First-principles data

optPBE-vdW predicts that a (100)-oriented slab of K₂PdS₂ (about 9 Å thick, with Rb for the outermost K) has a theoretical energy band gap of 0.00 eV.
In experiments on undoped CdSiP2 (I-42d), the band gap is 2.2 eV. GGA-PBEsol predicts that a Na atom occupying a Cd lattice site (Na_Cd) in tetragonal cadmium silicon phosphide (No. 122) (1 in 8) has a theoretical widest band gap in the vicinity of the Fermi level of 1.202 eV and a theoretical E_LUMO − E_HOMO of 0.000 eV.
GGA-PBEsol gives AlGeO3 (P-31m) an enthalpy of formation of -2.32 eV/atom.
GGA-PBEsol predicts that a neutral Nb vacancy in Zr2NbAu (P4/mmm) (32-atom cell, from the pure elements) has a defect formation energy of 1.68 eV.
PET-OMat-S (machine-learned potential) gives tetragonal HfTe₄ (No. 124) a compression modulus of 23 GPa.
r²SCAN predicts that orthorhombic Ni₂InSn₂ (No. 59) has a volume of 18.0 Å^3/atom.
HSE gives the (001) surface of LaCuO3 (P21/c) (12.5 Å film) an IP of 5.86 eV.
HSE predicts that the (001) surface of Tl2CdGeS4 (I-42m) (16.2 Å film) has a theoretical lowest direct bandgap of 0.558 eV.
MS0 predicts that cubic RuSeTe(001) (No. 198) (6.2 Å film) has an electron affinity χ of 4.01 eV.
r2SCAN-L gives a neutral O interstitial defect (Oᵢ) in cubic V₃P (No. 223) (32-atom cell) (remark: doubtful: the average over energy may be far from the value at the Fermi level itself, and can even change the other way) a D(E) averaged from about 0.4 eV below to about 0.4 eV above E_F of 0.620 states/eV per atom.
vdW-DF-cx gives orthorhombic Li₂BaAsP (No. 42) a compression modulus of 42 GPa.
GGA-PBEsol gives neutral antisite Ga on the Sn sublattice (Ga_Sn) in tetragonal Ga₆AlSn (No. 123) (32-atom cell, from the pure elements) a defect formation energy of -0.06 eV.
r2SCAN+rVV10 predicts that Rb incorporated on the K sublattice in potassium tritelluride (K2Te3) (Pnma, No. 62) (site fraction 1/24) (remark: doubtful: it includes the strain energy of another functional's geometry) has a substitution energy E_sub of -0.03 eV.
r2SCAN+SOC gives Mg2HfO4 (Fd-3m) a theoretical widest band gap in the vicinity of the Fermi level of 5.214 eV and a theoretical E_LUMO − E_HOMO of 5.214 eV.
LDA gives a neutral vacant As site (Va_As) (site 4 of 7) in monoclinic ordered GaAs₀.₈₇₅Sb₀.₁₂₅ (No. 6) (32-atom cell, from the pure elements) (remark: doubtful: it includes the strain energy of another functional's geometry) a defect formation energy of 3.11 eV.
r²SCAN predicts that a neutral vacant Ge site (Va_Ge) (site 1 of 4) in rhombohedral ordered Si₀.₅Ge₀.₅ (No. 146) (48-atom cell, Si-rich) has a defect formation energy of 4.04 eV.
r²SCAN predicts that tetragonal Rb₂NiCl₅(100) (No. 107) (10.5 Å film) has a net magnetization of 0.12 μ_B/atom.
r2SCAN+rVV10 predicts that tetragonal Cs₂CuAuBr₆ (No. 139) (remark: doubtful: it includes the strain energy of another functional's geometry) has an enthalpy of formation of -1.24 eV/atom.
r²SCAN gives a (112̄0)-oriented slab of PdAuCuSn₂ (about 9 Å thick (on the ordered crystal's own axes), with In for the outermost Sn) a work function Φ of 4.54 eV.
LDA predicts that the (110) surface of RbK2H2F (I4/mmm) (8.4 Å film) (remark: doubtful) has a theoretical lowest direct bandgap of 3.679 eV.
r²SCAN gives cubic BeCd₃S₄ (No. 215) a lattice parameter along the a axis of 5.615 Å.
PET-MAD-S 1.6 (machine-learned potential) gives a neutral Mo-on-Nb antisite in NbMo5PtAg (Pmm2) (32-atom cell, from the pure elements) a defect formation energy of 0.46 eV.
GGA-PBEsol gives an In atom occupying an Ag lattice site (In_Ag) in tetragonal Mg₄La₅Ag (No. 123) (1 in 4) a D(E) averaged from about 0.4 eV below to about 0.4 eV above E_F of 1.031 states/eV per atom.
r²SCAN gives cubic V₄CuTe₈(001) (No. 216) (10.7 Å film) an average nearest-neighbor distance of 2.613 Å, a separation of the film's two opposite outermost atomic planes of 8.575 Å and a shortest interatomic distance of 2.562 Å.